DFT results

According to r2SCAN, Dy3U2Ru4 (C2/m) has a volume of 21.9 Å³ per atom.
According to r²SCAN+rVV10, AgV₃O₈ (C2/m) has a volume of 13.4 Å³ per atom.
According to r2SCAN, LiEu₄B₃N₆ (Im3̄m) has a volume of 14.0 Å³ per atom. Experiment gives LiEu4B3N6 (Im-3m) a volume of 14.62 Å³/atom (diffraction).
According to r²SCAN+rVV10, NaCl-type CdSe has a volume of 22.6 Å³ per atom. Experiment gives CdSe (P63mc) a volume of 28.05 Å³/atom (diffraction).
According to r2SCAN, Sr2IrAl (Amm2) has a volume of 29.3 Å³ per atom.
At the HSE06+D3 level, LaGaTe₂ (R3̄m) shows a volume of 33.9 Å³ per atom.
At the r2SCAN level, Pb₃TiO₅ (P2₁) shows a volume of 18.1 Å³ per atom.
According to r²SCAN+U, NiV2O6 (P-1) has a volume of 10.9 Å³ per atom. As measured, it has a volume of 10.88 Å³/atom (diffraction).